DFT results

formula, space group, experimental value, theory, result
PbGeTe2, R3m, -, HSE06, calculated minimum direct energy gap 1.24 eV
orthorhombic GeB3, "Imma, no. 74", -, HSE06, calculated minimum direct energy gap 2.34 eV; calculated fundamental gap including spin–orbit effects 2.32 eV; D_calc 4.12 g/cc; energy relative to competing phases -9 meV atom⁻¹
tetragonal thallium indium diselenide, -, "smallest direct gap = 1.36 eV (TlSe type, single crystal, forbidden direct transition fit, optical absorption)", HSE06, calculated minimum direct energy gap 1.21 eV
tetragonal palladium oxide, "P42/mmc, no. 131", "optical gap = 0.8 eV (298 K, Kramers-Kronig analysis), density = 8.31 g/cm³", HSE06, calculated minimum direct energy gap 0.97 eV; D_calc 8.21 g/cc
NaY2RuIrH12, R3m, -, HSE06, calculated minimum direct energy gap 3.71 eV
orthorhombic La2SnO5, "Pnma, no. 62", -, HSE06, calculated minimum direct energy gap 4.63 eV
tetragonal BeMoO4 (beryllium molybdate), "I-4, no. 82", -, r²SCAN+U, calculated minimum direct energy gap 4.62 eV; calculated fundamental gap including spin–orbit effects 4.47 eV
orthorhombic NaCuO2 (sodium cuprate(III)), "Pnma, no. 62", -, r²SCAN+U, calculated minimum direct energy gap 1.59 eV
orthorhombic ZnGeN2 (zinc germanium nitride), "Pca21, no. 29", "ZnGeN2 (Pna21): band gap = 3.2 eV (powder, diffuse reflectance at room temperature); ZnGeN2 (orthorhombic, Pna21): band gap = 3.3 eV", HSE06, calculated minimum direct energy gap 3.09 eV; calculated fundamental gap including spin–orbit effects 3.09 eV
monoclinic LuBi3O6, "P21/c, no. 14", -, HSE06, calculated minimum direct energy gap 3.47 eV
cassiterite (tin dioxide), -, "band gap = 3.5 eV (approximate), density = 7 g/cm³ (cassiterite, synthetic)", r²SCANh, calculated minimum direct energy gap 2.79 eV; D_calc 6.98 g/cc
orthorhombic PF3 (phosphorus trifluoride), "Pnma, no. 62", -, HSE06+D3, calculated minimum direct energy gap 7.24 eV; D_calc 1.96 g/cc; energy relative to competing phases 35 meV atom⁻¹
hexagonal Y2O2S (yttrium oxysulfide), "P63/mmc, no. 194", "Y2O2S (trigonal, P-3m1): density = 4.86 g/cm³ (293 K)", HSE06, calculated minimum direct energy gap 4.11 eV; D_calc 4.90 g/cc; energy relative to competing phases 11 meV atom⁻¹
triclinic Ru4Os5Ga3Al3Si9, "P-1, no. 2", -, HSE06, calculated minimum direct energy gap 0.80 eV
trigonal W2Si3P6Se, "P3m1, no. 156", -, HSE06, calculated minimum direct energy gap 1.18 eV
orthorhombic TaSbO4, "Pna21, no. 33", "band gap = 3.7 eV (powder, diffuse reflectance)", HSE06, calculated minimum direct energy gap 4.16 eV; calculated fundamental gap including spin–orbit effects 4.08 eV
triclinic HgCd3In2As2S4, "P1, no. 1", -, HSE06, calculated minimum direct energy gap 1.26 eV; D_calc 5.43 g/cc
rhombohedral AuAlO2, "R-3m, no. 166", -, HSE06, calculated minimum direct energy gap 2.69 eV; D_calc 9.56 g/cc; energy relative to competing phases 43 meV atom⁻¹
hexagonal LuAu3Ga2O6, "P63/mcm, no. 193", -, HSE06, calculated minimum direct energy gap 1.77 eV; calculated fundamental gap including spin–orbit effects 1.67 eV
orthorhombic PbP2N4, "Ama2, no. 40", -, HSE06, calculated minimum direct energy gap 3.62 eV
orthorhombic InAl2Sb3, "Imm2, no. 44", -, r²SCAN+rVV10, calculated minimum direct energy gap 1.36 eV
trigonal Lu4In2O9, "P-3c1, no. 165", -, HSE06, calculated minimum direct energy gap 4.32 eV; D_calc 8.86 g/cc; energy relative to competing phases 57 meV atom⁻¹
Tl2Ta3O6(TeO3)F3, P213, -, HSE06, calculated minimum direct energy gap 5.56 eV
Zr2TiN4, Pnma, -, HSE06, calculated minimum direct energy gap 1.93 eV; calculated fundamental gap including spin–orbit effects 1.89 eV; D_calc 5.92 g/cc; energy relative to competing phases 57 meV atom⁻¹